First-principles data

With r2SCAN, we obtain for Fe₃Y₂Si₅ [P4/mnc] a formation enthalpy of -0.56 eV atom⁻¹.
Calculations on LaPdSb [P63/mmc] with r2SCAN+rVV10 yield a formation enthalpy of -1.26 eV atom⁻¹.
With PBEsol, we obtain for Zr10InGa3C6Sb [P3m1] a formation enthalpy of -0.80 eV atom⁻¹.
Calculations on Al₈Ga₇SbAs₁₆ [R3m] with r2SCANh yield a formation enthalpy of -0.47 eV atom⁻¹.
Calculations on CaRh2Ga2 [I4/mmm] with r2SCAN yield a formation enthalpy of -0.78 eV atom⁻¹.
Calculations on ZrNb5C6 [C2/m] with r2SCAN yield a formation enthalpy of -0.70 eV atom⁻¹.
With r2SCAN+rVV10, we obtain for Hf₆Ge₇Se₇ [P2/c] a formation enthalpy of -0.96 eV atom⁻¹.
Calculations on NiV9O15 [P-1] with r2SCAN yield a formation enthalpy of -2.54 eV atom⁻¹.
Calculations on Sr5Ge2Te2 [Cmce] with r2SCAN+rVV10 yield a formation enthalpy of -1.32 eV atom⁻¹.
With r2SCAN, we obtain for CaYAlO4 [Pnma] a formation enthalpy of -3.52 eV atom⁻¹.
With LDA, we obtain for TaSnGaO₆ [P4₂nm] a formation enthalpy of -2.48 eV atom⁻¹.
With r2SCAN, we obtain for half-Heusler PtTiGe [F4̄3m] a formation enthalpy of -0.97 eV atom⁻¹.
Calculations on Ag2FeSnSe4 [Pmn21] with r2SCAN+rVV10 yield a formation enthalpy of -0.28 eV atom⁻¹. In experiments on Ag2FeSnSe4 (phase not stated), the formation enthalpy is -252.4 kJ/mol (298 K, EMF of galvanic cells).
With r2SCAN, we obtain for Pt₂Re [P6₃/mmc] a formation enthalpy of -0.08 eV atom⁻¹.
With r2SCAN+rVV10, we obtain for TaKN₂ [R3̄m] a formation enthalpy of -1.08 eV atom⁻¹.
With r2SCAN+rVV10, we obtain for Sr₄C₂₇O₆ [P321] a formation enthalpy of -0.73 eV atom⁻¹.
Calculations on PtAuSe4 [P2/m] with r2SCAN+D4 yield a formation enthalpy of -0.22 eV atom⁻¹.
With r2SCAN+rVV10, we obtain for Ir₄Sr₅As₄Cl₂F₄ [I4/mmm] a formation enthalpy of -2.22 eV atom⁻¹.
Calculations on Pt₄IrRh₂Ni₂Co [P4mm] with PBEsol yield a formation enthalpy of -0.07 eV atom⁻¹.
Calculations on RbZr6O12 [R-3] with PBEsol yield a formation enthalpy of -3.21 eV atom⁻¹.
Calculations on Bi4Ti3O12 [R-3] with r2SCAN yield a formation enthalpy of -2.22 eV atom⁻¹.
With r2SCAN, we obtain for AlFe₂Mn₂WVSi [P4̄m2] a formation enthalpy of -0.22 eV atom⁻¹.
Calculations on Ga₈Si₄₈Te₇ [R3m] with r2SCAN+D4 yield a formation enthalpy of -0.05 eV atom⁻¹.
Calculations on Ga₂In₂CuO₇ [P6₃/mmc] with r2SCAN yield a formation enthalpy of -1.61 eV atom⁻¹.
Calculations on Mg₂Si₂AsP₃ [C2] with HSE06 yield a formation enthalpy of -0.47 eV atom⁻¹.
With r2SCAN+rVV10, we obtain for Sn₉PbO₂₀ [P2/m] a formation enthalpy of -1.85 eV atom⁻¹.
With revTPSS, we obtain for AlB2-type titanium diboride [P6/mmm] a formation enthalpy of -1.15 eV atom⁻¹. In experiments on it, the formation enthalpy is -321.9 kJ/mol (298 K, electromotive force).
With revTPSS, we obtain for IrCr [P6̄m2] a formation enthalpy of -0.11 eV atom⁻¹.
With r2SCANh, we obtain for PdCd₇Ag₁₆Ge₈S₃₂ [P1] a formation enthalpy of -0.45 eV atom⁻¹.
With r2SCAN+rVV10, we obtain for InS (indium monosulfide) [P6₃/mmc] a formation enthalpy of -0.69 eV atom⁻¹. When InS (Pnnm) is measured, the formation enthalpy is -138.1 kJ/mol, or -0.7157 eV/atom (298.15 K).
Calculations on MnNi₄O₆ [C2/m] with r2SCAN+U yield a formation enthalpy of -1.37 eV atom⁻¹.
With r2SCAN+rVV10, we obtain for GaIn₃S₆ [I4₁/amd] a formation enthalpy of -0.77 eV atom⁻¹.